Simulation summary

Compound  Space group  Case  Theory  Remark  Result  measured
beta-elemental tin  I4<sub>1</sub>/amd  at 6 GPa  LDA  -  average DOS within approximately ±0.2 eV of the Fermi level 0.426 states/eV per atom; average electron speed at the Fermi level 13.55 10⁵ m/s  -
cadmium(II) selenide  P6<sub>3</sub>/mmc  -  GGA-PBEsol  doubtful  average DOS within approximately ±0.2 eV of the Fermi level 0.026 states/eV per atom  -
L12 YPt3  Pm-3m  -  GGA-PBEsol  -  average DOS within approximately ±0.2 eV of the Fermi level 0.665 states/eV per atom; average electron speed at the Fermi level 4.139 10⁵ m/s; direction-averaged ω<sub>p</sub> 4.980 eV; ρ<sub>0λ</sub> averaged over transport directions 10.49 10⁻¹⁶ Ω m²  -
Zr<sub>2</sub>TiN<sub>3</sub>  P-3m1  -  GGA-PBEsol  -  average DOS within approximately ±0.2 eV of the Fermi level 0.338 states/eV per atom; ħω_p,c 7.398 eV; ρ<sub>0λ</sub> averaged over transport directions 8.129 10⁻¹⁶ Ω m²; basal-plane resistivity scaling figure of merit (ρ<sub>0λ</sub>) 8.237 10⁻¹⁶ Ω m²; bulk resistivity × MFP, c direction 7.920 10⁻¹⁶ Ω m²  -
CaAl<sub>2</sub>Si<sub>2</sub>  P-3m1  -  r²SCAN  -  average DOS within approximately ±0.2 eV of the Fermi level 0.091 states/eV per atom  -
1T-palladium ditelluride  -  -0.8% biaxial strain in the (0001) plane  GGA-PBE  -  average DOS within approximately ±0.2 eV of the Fermi level 0.462 states/eV per atom; average electron speed at the Fermi level 7.162 10⁵ m/s  -
TaTiMo<sub>2</sub>  Fm-3m  -  PBE+SOC  -  average DOS within approximately ±0.2 eV of the Fermi level 1.139 states/eV per atom; average electron speed at the Fermi level 4.918 10⁵ m/s  -
TiTaC  P3m1  on the lattice of TiWC  LDA  -  average DOS within approximately ±0.2 eV of the Fermi level 0.856 states/eV per atom; average electron speed at the Fermi level 2.964 10⁵ m/s  -
α-Ta2C  P-3m1  at 6 GPa  rSCAN  -  average DOS within approximately ±0.2 eV of the Fermi level 0.225 states/eV per atom  -
TiMo  P21/m  -  RPBE  -  average DOS within approximately ±0.2 eV of the Fermi level 1.133 states/eV per atom; average electron speed at the Fermi level 3.281 10⁵ m/s  -
AgAl<sub>4</sub>  I4/m  on the lattice of CuAl4  r²SCAN  -  average DOS within approximately ±0.2 eV of the Fermi level 0.319 states/eV per atom; direction-averaged ω<sub>p</sub> 9.645 eV; ħω_p,ab 9.233 eV; ħω_p,c 10.42 eV; ρ<sub>0λ</sub> averaged over transport directions 7.212 10⁻¹⁶ Ω m²; basal-plane resistivity scaling figure of merit (ρ<sub>0λ</sub>) 7.958 10⁻¹⁶ Ω m²  -
AlB2-type titanium diboride  P6/mmm  -  GGA-PBEsol  -  average DOS within approximately ±0.2 eV of the Fermi level 0.126 states/eV per atom; direction-averaged ω<sub>p</sub> 3.625 eV; ħω_p,ab 3.720 eV; ħω_p,c 3.428 eV; ρ<sub>0λ</sub> averaged over transport directions 22.51 10⁻¹⁶ Ω m²; basal-plane resistivity scaling figure of merit (ρ<sub>0λ</sub>) 20.85 10⁻¹⁶ Ω m²  -
MoZrN<sub>2</sub>  P4/nmm  -  r2SCAN+rVV10  -  average DOS within approximately ±0.2 eV of the Fermi level 0.669 states/eV per atom  -
Al<sub>2</sub>CGe  P6<sub>3</sub>/mmc  -  GGA-PBE  doubtful  average DOS within approximately ±0.2 eV of the Fermi level 0.114 states/eV per atom  -
FeB-type titanium monosilicide  Pnma  -  GGA-PBEsol  -  average DOS within approximately ±0.2 eV of the Fermi level 0.297 states/eV per atom; VRH shear modulus G 105.2 GPa; Hill Young's modulus E<sub>H</sub> 257.6 GPa; ν (Hill average) 0.225; polycrystalline longitudinal sound velocity 8.253 km/s; polycrystalline shear wave velocity 4.919 km/s  Young's modulus 255 GPa (polycrystal, nanoindentation at 50 mN)
TaVN<sub>2</sub>  P-6m2  -  GGA-PBEsol  -  average DOS within approximately ±0.2 eV of the Fermi level 0.091 states/eV per atom; VRH shear modulus G 255.6 GPa; Hill Young's modulus E<sub>H</sub> 617.0 GPa; c<sub>11</sub> 647.9 GPa; c<sub>12</sub> 199.1 GPa; c<sub>13</sub> 148.6 GPa  -
elemental gallium  Cmce  -  GGA-PBEsol  -  average DOS within approximately ±0.2 eV of the Fermi level 0.218 states/eV per atom; average electron speed at the Fermi level 7.838 10⁵ m/s; direction-averaged ω<sub>p</sub> 6.240 eV; ρ<sub>0λ</sub> averaged over transport directions 15.74 10⁻¹⁶ Ω m²  -
L12 Ag3Au  Pm-3m  on the lattice of Ag3In  WC  doubtful  average DOS within approximately ±0.2 eV of the Fermi level 0.320 states/eV per atom  -
BaV<sub>2</sub>H<sub>2</sub>  P-3m1  -  PW91  -  average DOS within approximately ±0.2 eV of the Fermi level 0.951 states/eV per atom  -
tetragonal lanthanum carbide  I4/mmm  +2% biaxial strain in the (001) plane, other dimensions held  rev-vdW-DF2  -  average DOS within approximately ±0.2 eV of the Fermi level 0.351 states/eV per atom; average electron speed at the Fermi level 7.086 10⁵ m/s  -
MoWAl6  P4/mmm  -  GGA-PBE  -  average DOS within approximately ±0.2 eV of the Fermi level 0.748 states/eV per atom  -
Nb<sub>2</sub>CAs MAX phase  P6<sub>3</sub>/mmc  -  PW91  -  average DOS within approximately ±0.2 eV of the Fermi level 0.361 states/eV per atom  -
PtAg  R-3m  on the lattice of PtCu  r²SCAN  -  average DOS within approximately ±0.2 eV of the Fermi level 0.326 states/eV per atom; average electron speed at the Fermi level 9.308 10⁵ m/s; direction-averaged ω<sub>p</sub> 7.656 eV; ħω_p,ab 8.547 eV; ħω_p,c 5.453 eV; ρ<sub>0λ</sub> averaged over transport directions 8.448 10⁻¹⁶ Ω m²  -
Zr<sub>2</sub>HfCN<sub>2</sub>  I4/mmm  -  LDA  -  average DOS within approximately ±0.2 eV of the Fermi level 0.253 states/eV per atom  -